According to r2SCAN meta-GGA, CaMnSi<sub>2</sub>O<sub>6</sub> (R-3) has a calculated bandgap of 1.78 eV.

According to DFT (PBEsol), TiPdZn<sub>2</sub> (Imm2) has a calculated bandgap of 0.00 eV.

At the r2SCAN meta-GGA level, PtGe<sub>4</sub>S<sub>2</sub>Se<sub>3</sub> (R3m) shows a calculated bandgap of 0.00 eV.

According to DFT-LDA, HfTi4Mn (C2/m) (-1.2% biaxial strain in the (001) plane) has a calculated bandgap of 0.00 eV.

According to WC, Ba<sub>2</sub>InO<sub>3</sub>F (P4/nmm) ((001) biaxial strain, ε = +2%) has a calculated bandgap of 2.23 eV. Experimentally, unstrained Ba2InO3F (P4/nmm) has a band gap of 4.28 eV (powder, diffuse reflectance).

According to PBE0-1/3+SOC, FrBiBr<sub>6</sub> (R-3) ((11-20) biaxial strain, ε = +2.25%) has a calculated bandgap of 2.48 eV.

At the r²SCAN+D3(BJ) level, LiAgSe (P63/mmc) shows a calculated bandgap of 0.29 eV.

At the DFT (PBEsol) level, HfRu<sub>2</sub>Ga (P4/mmm) shows a calculated bandgap of 0.00 eV.